1. Ta$_6$NbC$_7$ (Immm, no. 71), biaxial ε$_∥$ = +1%, (001) plane: MACE-MPA-0 (machine-learned potential) ΔE vs. the undeformed cell 4.781 meV/atom, mean in-plane stress (negative in compression) 6.715 GPa
2. scheelite zirconium germanate: HSE06 computed direct gap E$_g$,dir 5.922 eV
3. Cs2FCl (R-3m), -1.2% biaxial strain in the (0001) plane: r2SCAN ΔE vs. the undeformed cell 0.885 meV/atom, mean in-plane stress (negative in compression) -0.274 GPa
4. In10GaPb (C2): PBE N(E) within ~0.4 eV of E$_F$ 0.472 states/eV per atom
5. Ni2InSb (P21), at 6 GPa: LDA (VWN) N(E) within ~0.2 eV of E$_F$ 0.434 states/eV per atom
6. face-centered cubic silver: GFN1-xTB (tight binding) mean atomic volume 19 A^3/atom [measured: volume = 17.05 Å³/atom (293 K, diffraction)]
7. scandium aluminate (R32, no. 155): HSEsol computed direct gap E$_g$,dir 6.304 eV
8. indium antimonide (Pa$\bar{3}$, no. 205): revPBE minimum optical phonon frequency ω$_{min}$ at the Γ point (imaginary modes negative) 35.16 cm-1
9. Co1 Mg1 O6 Ti2 (R3): PET-OMat-S (machine-learned potential) bulk elastic modulus 164 GPa
10. Pd$_4$GeSi (C2/m, no. 12), at a pressure of 6 GPa: PBEsol N(E) within ~0.2 eV of E$_F$ 0.346 states/eV per atom
11. GaAlNP (R3m, no. 160): r2SCAN+rVV10 mean atomic volume 15 A^3/atom
12. cubic strontium molybdate(IV) (Pm$\bar{3}$m, no. 221): PBEsol mean atomic volume 12 A^3/atom
13. BaSrZr2O6 (Amm2), +4.5% biaxial strain in the (001) plane, other dimensions held: PBE CBM effective mass 0.58 m0
14. SnSi$_3$CGe$_3$ (Amm2, no. 38), uniaxial [010] strain of +2%: PBE mean atomic volume 19 A^3/atom
15. lanthanum yttrium oxide (P3m1, no. 156), biaxial ε$_∥$ = +4.5%, (10$\bar{1}$0) plane: r2SCAN CBM effective mass 1.00 m0
16. TiPdGe (P-62m): PBEsol mean atomic volume 15 A^3/atom [measured: volume = 15.52 Å³/atom (293 K, diffraction)]
17. LiCrTiO4 (Imma): PBE+U mean atomic volume 11 A^3/atom
18. PtFeF4 (I4/mcm): PBE+U a-axis lattice constant 5.348 Å, lattice parameter c 10.55 Å
19. GaAlN$_2$ (R3m, no. 160): GLLB-SC CBM effective mass 0.24 m0
20. pyrochlore lanthanum dititanate, biaxial ε$_∥$ = -1%, (001) plane: PBEsol ΔE vs. the undeformed cell 2.526 meV/atom, mean in-plane stress (negative in compression) -3.242 GPa
21. Bi$_3$SbTe$_6$ (R3m, no. 160), +2% biaxial (0001) strain at constant perpendicular cell length: MACE-MPA-0+D3(BJ) (machine-learned potential) ΔE vs. the undeformed cell 7.315 meV/atom, mean in-plane stress (negative in compression) 1.678 GPa
22. PbGe2C (R3m), +1.6% biaxial strain in the (11-20) plane, other dimensions held: LDA N(E) within ~0.2 eV of E$_F$ 0.074 states/eV per atom, ΔE vs. the undeformed cell 6.349 meV/atom, mean in-plane stress (negative in compression) 3.099 GPa
23. titanium aluminide (P$\bar{3}$m1, no. 164): r2SCAN+rVV10 computed band gap 0.0 eV [measured: TiAl (phase not stated): band gap = 0 eV (metallic, no gap)]
24. boron nitride, 2D sheet: MACE-MPA-0 (machine-learned potential) minimum optical phonon frequency ω$_{min}$ at the Γ point (imaginary modes negative) 540.4 cm-1